{"formula": "PtSe2", "sg": "P-3m1", "xc": "rVV10", "lattice constant a [Å]": 3.833, "lattice constant c [Å]": 5.168, "measured": "a = 3.724, c = 5.062 Å (trigonal, C6)"}
{"formula": "cotunnite-type SnCl2", "sg": "Pnma, no. 62", "xc": "revPBE+D3", "calculated band gap [eV]": 3.15, "measured": "band gap = 3.9 eV (300 K, diffuse reflectance)"}
{"formula": "CoGa3", "sg": "P4_2/mnm, no. 136", "xc": "revPBE+D3", "spin moment of Co [μB]": 0.00}
{"formula": "CaB3O3(OH)5·4H2O", "sg": "P2_1/c, no. 14", "xc": "r2SCAN+rVV10, at 300 K with vibrations", "volume [Å³/atom]": 8.3}
{"formula": "BaMnO3", "sg": "P63mc", "xc": "GGA-PBEsol", "electronic permittivity": 6.13}
{"formula": "Co2Si", "sg": "Pnma, no. 62", "xc": "vdW-DF2", "formation energy [eV/atom]": -0.19, "measured": "formation enthalpy = -117.2 kJ/mol (298 K)"}
{"formula": "rock-salt CoO", "sg": "Fm-3m, no. 225", "xc": "rev-vdW-DF2", "remark": "without LO-TO splitting", "highest zone-center phonon frequency [cm-1]": 372, "measured": "highest zone-centre phonon = 335.7 cm⁻¹ (rocksalt, paramagnetic, single crystal, 295 K, infrared reflectivity)"}
{"formula": "NdB6", "sg": "Pm-3m, no. 221", "xc": "r2SCANh", "lattice constant a [Å]": 4.124, "measured": "a = 4.128 Å (cubic)"}
{"formula": "LuMnO3", "sg": "P6_3cm, no. 185", "xc": "SCAN", "bulk modulus [GPa]": 187}
{"formula": "antifluorite Mg2Ge", "sg": "Fm-3m", "xc": "GGA-PBEsol", "formation energy [eV/atom]": -0.28, "measured": "formation enthalpy = -103 kJ/mol (least negative of the published measurements)"}
{"formula": "LiEuPSe4", "sg": "Ama2, no. 40", "xc": "optB88-vdW", "formation energy [eV/atom]": -0.93}
{"formula": "orthorhombic CaGeO3 perovskite", "xc": "LAK", "lattice constant a [Å]": 5.329, "lattice constant b [Å]": 7.492, "lattice constant c [Å]": 5.297, "measured": "a = 5.261, b = 5.27, c = 7.447 Å (orthorhombic GdFeO3-type perovskite, single crystal, 300 K, Pbnm setting, single-crystal X-ray diffraction, on the paper's own axes)"}